Calculated properties

Task: estimate the HSEsol result for AuCuCoSn in P3m1, trigonal (at 5 GPa).
Answer: volume 15.9 Å^3/atom

Q: What does SevenNet-l3i5 (machine-learned potential) give for ZnTlAlSeTe₃ in P1, triclinic?
A: The volume is 32.1 Å^3/atom.

When unstrained SiC (F-43m) is measured, the volume is 10.35 Å³/atom (diffraction).
Q: What does WC give for zinc blende carborundum (+3% biaxial strain in the (111) plane)?
A: The volume is 11.0 Å^3/atom.

Task: estimate the HSE06 result for Sc2TiN3 in Immm.
Answer: volume 10.5 Å^3/atom